Formula & Symmetry & Case & Functional & Atomic volume [Å³ per atom] & expt. \\
\hline
Ir2NiSn & P4/mmm, tetragonal & - & MACE-MPA-0 (machine-learned potential) & 14.8 & - \\
SrCdO2 & P4/mmm, tetragonal & - & vdW-DF2 & 16.5 & - \\
BaSr3Cd4Bi4S2 & Amm2, orthorhombic & external pressure of 6 GPa & r2SCAN & 28.7 & - \\
DyPtSb & I-4m2, tetragonal & external pressure of 6 GPa & PBEsol & 22.2 & - \\
CuInSn & P4mm, tetragonal & - & PBEsol & 20.3 & - \\
MnCo2B4 & Immm, orthorhombic & parallel magnetic moments & PBEsol & 7.5 & - \\
Mg2Pd & Fm-3m, cubic & - & r2SCAN & 20.5 & - \\
Na2NiPbO4 & P2/m, monoclinic & - & HISS & 11.7 & - \\
CrNb3C2N2 & P3m1, trigonal & - & GAM & 10.4 & - \\
Tl2AgSb & Amm2, orthorhombic & - & SevenNet-l3i5 (machine-learned potential) & 29.9 & - \\
delta′-Ti2N & - & - & GFN1-xTB (tight binding) & 12.2 & volume = 12.58 Å³/atom (diffraction) \\
Li2MgNi3H9 & P-3m1, trigonal & -1.5% isotropic strain within the (0001) plane & PET-OMat-S (machine-learned potential) & 6.9 & - \\
Ta2Sn2S7Se & P3m1, trigonal & - & rVV10 & 22.2 & - \\
B2AsBi & R3m, rhombohedral & under uniaxial strain of +2% in the [11-20] direction & r2SCAN+SOC & 17.3 & - \\
CdSc2O4 & Fd-3m, cubic & external pressure of 4 GPa & PET-MAD-S 1.6+D3(BJ) (machine-learned potential) & 12.5 & - \\
C10H6Se2 & P-1, triclinic & -1% isotropic strain within the (001) plane & HSE06+D3 & 12.0 & unstrained C10H6Se2 (P-1): volume = 12.25 Å³/atom (298 K, diffraction) \\
Mg3Cd2HgSe6 & P3m1 & at 2 GPa & HSE06 & 26.7 & - \\
InCuFe2Te4 & I-42m, tetragonal & - & MACE-MPA-0 (machine-learned potential) & 29.7 & - \\
MgCu2PbSe4 & I-4, tetragonal & - & PBEsol & 24.4 & - \\
C34H24S2 & C2/c, monoclinic & - & r2SCAN+D3(BJ) & 9.7 & volume = 10.10 Å³/atom (93 K, diffraction) \\
Ca2N2Br & C2/c & - & r2SCAN & 18.1 & - \\
In3AlAs2Sb2 & Pmm2, orthorhombic & - & PBEsol & 29.9 & - \\
Y6IrO12 & R-3, rhombohedral & under uniaxial strain of +1.5% in the [0001] direction & MACE-MPA-0 (machine-learned potential) & 14.0 & - \\
Sc3Cu2Li & P4/mmm, tetragonal & - & PET-OMAD-S (machine-learned potential) & 17.8 & - \\